First-principles data

- Zr3Hf (space group P-6m2): PBEsol density of states N(E) averaged over approximately E_F ± 0.2 eV 0.977 states/eV per atom, ⟨v_F⟩ 3.069 10⁵ m/s, arithmetic mean of the Voigt and Reuss shear moduli 36.43 GPa, modulus of elasticity (Hill average) 97.69 GPa, C11 155.8 GPa, C12 71.89 GPa
- InGa5As6 (space group P3m1), neutral Li interstitial defect (Li_i), 36-atom host supercell, chemical potentials taken from the elemental phases: MS2 (remark: doubtful: it includes the strain energy of another functional's geometry) E_form 0.3 eV
- MoW3Si8 (space group Cmmm), (010) face, d_slab = 3.9 Å: PBE density of states N(E) averaged over approximately E_F ± 0.2 eV 1.122 states/eV per atom
- Li4TaBiNbVO12 (space group R3): r2SCAN m_e* 1.70 m_0
- δ-TiH2, F substitutional on H (F_H), 1 out of 16: PBEsol density of states N(E) averaged over approximately E_F ± 0.4 eV 0.528 states/eV per atom
- TaSiC2 (space group P6_3mc), neutral Si-on-Ta antisite defect (Si_Ta), 32-atom simulation cell: PBEsol density of states N(E) averaged over approximately E_F ± 0.4 eV 0.322 states/eV per atom
- otavite (CdCO3) (space group R-3c): PBEsol m_e* 0.58 m_0
- Mo (space group Im-3m), (110) surface, 6.6 Å film: PBEsol work function Φ 4.8 eV [lab value: work function 4.95 eV ((110) face)]
- smithsonite (ZnCO3) (space group R-3c): PBE+D3(BJ) atomic volume 10 Å3/atom [lab value: volume 9.39 Å³/atom (diffraction)]
- ScGa2Al3N6 (space group C2/m), neutral Ga vacancy, 36-atom cell: PBE average outward relaxation of the first-neighbor shell around the defect 0.109 Å, maximum host-atom displacement 0.120 Å
- BaSeS3 (space group P21/m), (001) surface, 6.8 Å film: PBE+D3(BJ) (remark: doubtful: it includes the strain energy of another functional's geometry) specific surface energy 0.4 J/m²
- GaInTe2 (space group Pm), neutral In monovacancy (V_In) (site 3 of 3), 24-atom simulation cell: PBEsol average outward relaxation of the first-neighbor shell around the defect -0.030 Å, maximum host-atom displacement 0.269 Å
- SnPbO2 (space group P4/nmm): HSE06@PBE computed E_g^dir 2.400 eV
- GaInN2 (space group Cm), neutral Ga monovacancy (V_Ga) (site 2 of 3), 36-atom host supercell, chemical potentials taken from the elemental phases: PBE E_form 6.8 eV
- PdPtGeSi (space group Pmc2_1), (010) face, d_slab = 18.3 Å: PBEsol specific surface energy 1.8 J/m²
- Al4PAs3 (space group Amm2), Sn substitutional on As (Sn_As) (site 2 of 2), 1 out of 12: PBEsol ΔE_sub 2.4 eV
- AlCr2B2 MAB phase, Cd substitutional on Al (Cd_Al), 1 out of 5: PBEsol density of states N(E) averaged over approximately E_F ± 0.4 eV 0.598 states/eV per atom
- Hf5Sc (space group P-62m), Ta substitutional on Sc (Ta_Sc), 1 out of 6: PBEsol lattice parameter a 5.470 Å, lattice parameter c 4.979 Å, avg. dopant–NN distance (12 neighbors) 3.097 Å, ΔV_atom/V_atom -0.645 %
- HfSiC2 (space group R3m), (11-20) face, d_slab = 9.8 Å: PBE (remark: doubtful: it includes the strain energy of another functional's geometry) specific surface energy 1.4 J/m²
- MgGeP2 (space group I-42d), Sb substituting for Ge, 1 in 8: PET-OMAD-S+D3(BJ) (machine-learned potential) ΔE_sub 1.0 eV
- cubic TaC, (001) face, d_slab = 9.0 Å: RPBE specific surface energy 1.4 J/m² [lab value: TaC (phase not stated): mean surface energy 1.29 J/m² (1373 K)]
- rutile TiO2 (space group P4_2/mnm), (100) face, d_slab = 6.9 Å: r2SCAN (remark: doubtful: it includes the strain energy of another functional's geometry) specific surface energy 1.1 J/m² [lab value: TiO2 (rutile, P42/mnm): mean surface energy 2.2 J/m² (calorimetry)]
- CdZnO2 (space group Pmc21), (010) surface, 18.0 Å film: PBEsol electron affinity (EA) 5.3 eV
- Sc5YN6 (space group C2/m): PET-MAD-S 1.6 (machine-learned potential) atomic volume 12 Å3/atom